We ran r2SCAN on Pb4SnS2Te3 (space group C2/m) and found that its calculated bandgap is 0.24 eV.
When ThAu2 (space group P6/mmm) is calculated with LDA, the ΔH_f is -0.75 eV atom⁻¹.
We ran MACE-MPA-0 (machine-learned potential) on CuO (space group P42/mmc) and found that its ΔH_f is -0.72 eV atom⁻¹. Measurements on CuO (C2/c) find a formation enthalpy of -157 kJ/mol (298 K).
When Sn2Al5 (space group I4/mmm) is calculated with PBEsol, the V/N is 19.5 A^3/atom.
When CoCuRh4O8 (space group F-43m) is calculated with PBEsol, the net spin moment is 0.26 μ_B/atom.
We ran PW91 on Zr3Si5Ge8 (space group Pmm2) and found that its DOS within ~0.4 eV of E_F is 0.535 states/eV per atom.
We ran HSE06 on Ga3InN4 (space group P3m1) and found that its calculated E_g^dir is 1.863 eV. When In0.25Ga0.75N (alloy, wurtzite, P63mc) is measured, the band gap is 2.71 eV (film, spectroscopic ellipsometry).
When Ge2Si (space group I-4m2) (-1% biaxial strain in the (110) plane) is calculated with Tersoff (force field), the strain energy is 2.121 meV/atom and the average in-plane stress (σ_xx + σ_yy)/2 (tensile > 0) is -1.580 GPa.